Crystal  Symmetry  System  lab value  Theory  net spin moment [μ_B/atom]
tetragonal Al2 Fe1 Mn1  P4/mmm  +2% (100) biaxial strain  unstrained Al2 Fe1 Mn1 (alloy, Pm-3m): saturation moment per atom = 0.4725 μB (5 K, vibrating sample magnetometry)  GGA-PBEsol  0.6